Calculations on the Y4AlN3 (10-12) surface [No. 194] with r²SCAN+rVV10 yield a surface energy σ of 1.63 J/m^2.
Calculations on AlSF [No. 187] with r2SCAN yield a magnetic moment per atom of 0.00 μB per atom.
With r2SCAN, we obtain for the ZrSn3O8 (361) surface [No. 47] a surface energy σ of 1.65 J/m^2.
With r2SCAN, we obtain for RuIrSiP [No. 14] a shear modulus of elasticity of 92 GPa and a modulus of elasticity of 244 GPa.
Calculations on γ′-divanadium pentoxide with HSE06 yield a calculated direct band gap of 3.31 eV. Experimentally, V2O5 (Pmmn) has a smallest direct gap of 2.3 eV (powder, diffuse reflectance).
With HSE06+D3, we obtain for Cs2GaAsS [No. 12] a magnetic moment per atom of 0.00 μB per atom.
With r²SCAN+rVV10, we obtain for MoBS3 [No. 164] an average volume per atom of 16.3 A^3/atom.
Calculations on BiGaF8 [No. 12] with r²SCAN+rVV10 yield an E_form of -2.34 eV/atom.
Calculations on CrB-type HfPt with r2SCAN yield an E_form of -1.22 eV/atom. As measured, it has a formation enthalpy of -226 kJ/mol (experimental value quoted from Gachon et al.).
Calculations on the ordered AlSb0.5As0.5 (11-20) surface [No. 160] with r²SCAN+rVV10 yield a valence band maximum below the vacuum level of 5.16 eV.
With r²SCAN+U, we obtain for Cs8Mo3O12(AsO4) [No. 2] a crystallographic density Dx of 4.32 g/cm3 and a ΔE vs. competing phases of 26 meV atom⁻¹.
With r2SCAN, we obtain for Ca16Hf15TeO48 [No. 1] a shear modulus of elasticity of 94 GPa and a modulus of elasticity of 238 GPa.